First-principles data

Calculations on ordered Hf₀.₂₅Zr₀.₇₅ (P6̄m2) with PBEsol yield a lattice constant a of 3.181 Å, a lattice constant c of 10.17 Å, a density of 8.426 g/cm³ and a mean distance to the nearest neighbour of 3.128 Å.
Calculations on Ti₃La₂Li₂Se₁₀ (I4/mmm) (4 GPa) with LAK yield a density of states within about 0.4 eV of the Fermi level of 0.113 states/eV per atom.
With PBEsol, we obtain for VTi₂ZrSi₄ (Pmmm) (applied [100]–[010] shear of +4.5%) a mean distance to the nearest neighbour of 2.570 Å, a shortest distance from Ti to its first shell of neighbours of 2.525 Å and a longest distance from Ti to its first shell of neighbours of 2.942 Å.
Calculations on AlScO₃ (C2/m) with PBE yield a volume of 11 Å³ per atom. Measurements on AlScO3 (Pnma) find a volume of 9.30 Å³/atom (293 K, diffraction).